Computed values

LaAgO2 [R-3m], -2% uniaxial strain along [0001]
functional: DFT (PBEsol)
unit-cell parameter a: 3.822 Å
cell length c: 17.82 Å
mass density: 6.161 g/cm³
average nearest-neighbor distance ⟨d_NN⟩: 2.101 Å
minimum first-shell distance around La: 2.412 Å
distance from La to its farthest first-shell neighbor: 2.412 Å

CoFe [Cmmm]
functional: DFT (PBEsol)
unit-cell parameter a: 2.779 Å
unit-cell parameter b: 3.975 Å
cell length c: 3.939 Å
mass density: 8.761 g/cm³
average nearest-neighbor distance ⟨d_NN⟩: 2.410 Å
minimum first-shell distance around Fe: 2.410 Å
experiment: CoFe (phase not stated): density = 8031 kg/m³

Zr10CrSb5 [I422]
functional: DFT (PBEsol)
unit-cell parameter a: 11.07 Å
cell length c: 5.488 Å
mass density: 7.768 g/cm³
average nearest-neighbor distance ⟨d_NN⟩: 2.827 Å
minimum first-shell distance around Sb: 2.744 Å
distance from Sb to its farthest first-shell neighbor: 3.264 Å

NaV2O5 [Pmmn]
functional: DFT (r2SCAN)
unit-cell parameter a: 3.593 Å
unit-cell parameter b: 11.28 Å
cell length c: 4.783 Å
mass density: 3.509 g/cm³
average nearest-neighbor distance ⟨d_NN⟩: 1.820 Å
experiment: a = 11.316, b = 3.611, c = 4.797 Å (alpha' high-temperature orthorhombic, 300 K, X-ray diffraction, on the paper's own axes); NaV2O5 (α', Pmn21): density = 3.47 g/cm³ (X-ray density from lattice constants)

γ-stannous fluoride
functional: DFT (PBEsol)
unit-cell parameter a: 5.051 Å
cell length c: 8.182 Å
mass density: 4.987 g/cm³
average nearest-neighbor distance ⟨d_NN⟩: 2.127 Å
minimum first-shell distance around Sn: 2.127 Å
distance from Sn to its farthest first-shell neighbor: 2.324 Å
experiment: SnF2 (monoclinic, C2/c): density = 4.87 g/cm³ (293 K)

Ta2Ni2Ga [P4/mbm]
functional: DFT (PBE)
unit-cell parameter a: 6.533 Å
cell length c: 3.427 Å

Ti2Sn2S7Se [P3m1], +2.4% uniaxial strain along [1-100]
functional: PBE+D3(BJ)
unit-cell parameter a: 3.601 Å
cell length c: 23.01 Å
mass density: 4.147 g/cm³
average nearest-neighbor distance ⟨d_NN⟩: 2.498 Å
minimum first-shell distance around Ti: 2.410 Å
distance from Ti to its farthest first-shell neighbor: 2.652 Å

cubic sodium molybdate, -0.75% biaxial strain in the (111) plane
functional: DFT (PBE)
unit-cell parameter a: 9.190 Å
mass density: 3.525 g/cm³
average nearest-neighbor distance ⟨d_NN⟩: 1.966 Å
minimum first-shell distance around Na: 2.415 Å
distance from Na to its farthest first-shell neighbor: 2.437 Å
out-of-plane strain ε_⊥ for the (111) orientation: 0.626 %
experiment: unstrained Na2MoO4 (cubic, H1_1 type, Fd-3m): density = 3.6 g/cm³; unstrained Na2MoO4 (spinel, Fd-3m): a = 9.108 Å (298 K)